DFT results

* Au2 Gd1 In7 (I4/mmm, tetragonal): r2SCAN largest atomic moment 7.12 μB, magnetisation 0.34 T, size of the spin polarisation at Fermi level 2 %, lead of parallel spins over the best other order -12 meV per magnetic atom
* Cr1 F6 Fe1 (R-3, rhombohedral): r²SCAN+U formation energy -2.84 eV per atom
* Cl31 Cs7 Th6 (R-3, rhombohedral): HSE06 computed least direct gap 4.83 eV
* Rh1 Sb1 Se1 (Pca21, orthorhombic): r²SCAN+D4 volume 19.9 Å³ per atom
* Ga1 Mn1 Ni2 (I4/mmm, tetragonal): r2SCAN bulk modulus 166 GPa; vs experimental value: Ga1 Mn1 Ni2 (Fm-3m): bulk modulus = 133 GPa
* Cd1 Ge1 K2 O4 (I-4, tetragonal): r2SCAN magnetic moment 0.00 μB per atom
* Ti3Ni3AlSi2 (P-62m): r2SCAN shear modulus 94 GPa
* magnesium azide (Fd-3m, cubic): r2SCAN volume 55.7 Å³ per atom
* Cr3ReO8 (Cmmm), double counting: following, kelvin: 600: PBEsol+DMFT at 600 K magnetic ions' share of the states at the poorer edge of the gap by DMFT, taken as 0 if there is no gap or a wide band sets it 14 %, mean lasting moment of the Cr atoms by DMFT 2.9 μB
* xenotime yttrium phosphate (I41/amd, tetragonal): DD-RSH-CAM with spin-orbit coupling computed excess of the least direct gap over the band gap by DD-RSH-CAM 0.03 eV
* Mg3 Po1 Se2 (Cc, monoclinic): r²SCAN+rVV10 computed band gap 2.24 eV
* Al1 In2 Pt8 (P4/mmm, tetragonal): r2SCAN bulk modulus 206 GPa
* Co2 Fe3 K5 O10 (I-42d, tetragonal): r²SCAN+U magnetic moment 0.00 μB per atom
* I1 S4 Sb2 Sc1 (P21/m, monoclinic): HSE06 computed band gap 1.94 eV
* Ni2 O6 Re1 V1 (R3, rhombohedral): r2SCAN formation energy -1.70 eV per atom
* full-Heusler Fe2TiGe (Fm-3m, cubic): PBE volume 12.1 Å³ per atom